## NbTiC [Cm, No. 8]
DFT (r2SCAN) results
formation energy per atom: -0.69 eV atom⁻¹

## KICl2 [C2/c, No. 15]
DFT (LDA) results
remark: doubtful: it includes the strain energy of another functional's geometry
formation energy per atom: -1.32 eV atom⁻¹

## Na2MoOF5 [I4mm]
DFT (r2SCAN) results
formation energy per atom: -2.72 eV atom⁻¹

## SnPS3 [R-3, No. 148]
DFT (PBEsol) results
remark: doubtful: it includes the strain energy of another functional's geometry
formation energy per atom: -0.34 eV atom⁻¹

## CdGePSb [I2_12_12_1, No. 24]
PET-OMat-S+D3(BJ) (machine-learned potential) results
formation energy per atom: 0.06 eV atom⁻¹

## Au2LiSbS4 [I-4, No. 82]
DFT (LDA) results
formation energy per atom: -0.28 eV atom⁻¹

## beta-Cr2P2O7
DFT (LDA) results
remark: not the ground state; doubtful: it includes the strain energy of another functional's geometry
formation energy per atom: -2.11 eV atom⁻¹

## Cd3S2Se [Cmc21]
PET-OMAD-S (machine-learned potential) results
formation energy per atom: -0.61 eV atom⁻¹

## RhAuSe2 [R-3m, No. 166]
rSCAN results
remark: doubtful: it includes the strain energy of another functional's geometry
formation energy per atom: -0.36 eV atom⁻¹

## PbInNb [Cmcm, No. 63]
PET-OMAD-S (machine-learned potential) results
formation energy per atom: 0.22 eV atom⁻¹

## PtZrSi [Pnma, No. 62]
DFT (LDA) results
remark: doubtful: it includes the strain energy of another functional's geometry
formation energy per atom: -1.22 eV atom⁻¹

## PbSnGa2Sr3 [Imm2, No. 44]
hybrid DFT (HSE06) results
formation energy per atom: -0.61 eV atom⁻¹

## In3ZnPTeSe3 [P1, No. 1]
BEEF-vdW results
formation energy per atom: -0.47 eV atom⁻¹

## Mn3BeS4 [Cm, No. 8]
SevenNet-0+D3(BJ) (machine-learned potential) results
remark: doubtful
formation energy per atom: -0.71 eV atom⁻¹

## ZnLi2SiS4 [Pmn2_1, No. 31]
r²SCAN+D4 results
remark: doubtful: it includes the strain energy of another functional's geometry
formation energy per atom: -1.23 eV atom⁻¹

## CsCl-type CuPd
SCAN+rVV10 results
formation energy per atom: -0.13 eV atom⁻¹
observed: formation enthalpy = -25.3 kJ/mol

## TiSn2Se6 [C2/m]
OFR2 results
remark: doubtful: it includes the strain energy of another functional's geometry
formation energy per atom: -0.63 eV atom⁻¹

## Al2SrO4 [C2, No. 5]
r²SCAN+D3(BJ) results
remark: doubtful: it includes the strain energy of another functional's geometry
formation energy per atom: -3.34 eV atom⁻¹
observed: Al2SrO4 (P21): formation enthalpy = -3.463 eV/atom (298 K)

## WVS4 [Amm2, No. 38]
MACE-MPA-0 (machine-learned potential) results
remark: doubtful: it includes the strain energy of another functional's geometry
formation energy per atom: -0.83 eV atom⁻¹

## Fe8SbAs2P [Imm2, No. 44]
SCAN+rVV10 results
remark: doubtful
formation energy per atom: -0.06 eV atom⁻¹

## BaSe3 [C2/m, No. 12]
PET-OMat-S (machine-learned potential) results
formation energy per atom: -1.02 eV atom⁻¹

## Pb4GeS3Se2 [I4mm, No. 107]
DFT (PBEsol) results
formation energy per atom: -0.47 eV atom⁻¹

## In2CdSeTe3 [P1, No. 1]
PET-OMat-S+D3(BJ) (machine-learned potential) results
formation energy per atom: -0.37 eV atom⁻¹

## Pt3SSe5 [P3m1, No. 156]
optB88-vdW results
formation energy per atom: -0.39 eV atom⁻¹

## Zn4CaSi3 [P4/mmm, No. 123]
r²SCAN+SOC results
formation energy per atom: -0.17 eV atom⁻¹

## Al4IrSrSi2 [P4/mmm, No. 123]
hybrid DFT (HSE06) results
formation energy per atom: -0.62 eV atom⁻¹

## NiPdIrTa [I-4m2, No. 119]
MACE-MPA-0 (machine-learned potential) results
formation energy per atom: -0.44 eV atom⁻¹

## Ni2B [P6_3/mmc, No. 194]
hybrid DFT (HSE06) results
formation energy per atom: -0.03 eV atom⁻¹
observed: Ni2B (tetragonal, I4/mcm): formation enthalpy = -63.8 kJ/mol (298 K)

## BaRbSb [F-43m, No. 216]
DFT (r2SCAN) results
formation energy per atom: -0.92 eV atom⁻¹

## Sn2Cu2Ni [P-6m2, No. 187]
RPA@r²SCAN results
formation energy per atom: -0.14 eV atom⁻¹

## PbSr4S5 [I4/mmm, No. 139]
r²SCAN+SOC results
remark: doubtful: it includes the strain energy of another functional's geometry
formation energy per atom: -2.11 eV atom⁻¹

## rocksalt RaSe [Fm-3m, No. 225]
LAK results
formation energy per atom: -2.18 eV atom⁻¹